First-principles data

K2ZnNiO4 (P2/c) by r²SCAN -> calculated energy band gap 1.02 eV
beryllium carbonate (P3₁21) by r²SCAN+rVV10 -> calculated energy band gap 6.64 eV
Be₂S₃Zn (Imm2) by HSE -> calculated energy band gap 3.97 eV
V3Si5As (C2) by HSE -> calculated energy band gap 0.00 eV
O₃SbY (R3̄) by HSE -> calculated energy band gap 4.37 eV
AgBr₂ClGaH₂Si₃ (C2/m) by HSE -> calculated energy band gap 2.21 eV
AlNiSc (Cmcm) by r²SCAN -> calculated energy band gap 0.00 eV
copper diphosphide (P2₁/c) by HSE -> calculated energy band gap 1.50 eV; vs lab value: band gap = 1.55 eV (optical absorption edge at room temperature)
Ga₂SSe₃Tl₂ (Fmm2) by r²SCAN -> calculated energy band gap 0.87 eV
HgO₃₆Sr₁₁Zn₂₄ (P2/m) by HSE -> calculated energy band gap 2.58 eV
C₈Ce₃N₄Zr₉ (Pmm2) by r²SCAN -> calculated energy band gap 0.00 eV
Ca2MgO3 (P-3m1) by HSE -> calculated energy band gap 5.73 eV
lead pyroarsenate (Imma) by HSE -> calculated energy band gap 2.08 eV
AgNb₂O₆ (Immm) by HSE -> calculated energy band gap 1.45 eV
As₄SeTe₃W₂ (R3m) by HSE -> calculated energy band gap 0.94 eV
K2MgSiS4 (C2) by HSE -> calculated energy band gap 4.36 eV